PBEsol predicts that WMoRh2 (Pmmm) has a longitudinal speed of sound in a polycrystal of 6.156 km/s, a transverse speed of sound in a polycrystal of 3.446 km/s and an elastic Debye temperature of 469.9 K. PBEsol predicts that wolframite-type ScTaO4 (P2/c) has a volume of 11.5 Å³ per atom. Experimentally, TlI (Cmcm) has a band gap of 2.87 eV (single crystal, 2 K, polarised reflectance). HSE06 gives TlI (P2_1/m) a calculated band gap of 2.65 eV. PBEsol gives NaIrTe2 (P-3m1) a hole mass (harmonic mean over directions) of 0.481 m_e, a shear modulus (Hill average) of 27.52 GPa, a Young's modulus (Hill average) of 69.80 GPa, an elastic constant C11 of 125.3 GPa and an elastic constant C12 of 41.30 GPa. PET-MAD-S 1.6 (machine-learned potential) gives Cs3In2I5 (C2/m) a volume of 50.9 Å³ per atom. HSE06 predicts that In4BAs2PSb2 (Cm) (biaxially strained by -0.8% in the (001) plane) has a calculated band gap of 0.40 eV. r2SCAN+D4 predicts that CaZn3SeTe3 (R3m) has a calculated smallest direct gap of 1.819 eV. BEEF-vdW gives Hf2PSe2 (R-3m) a volume of 23.2 Å³ per atom.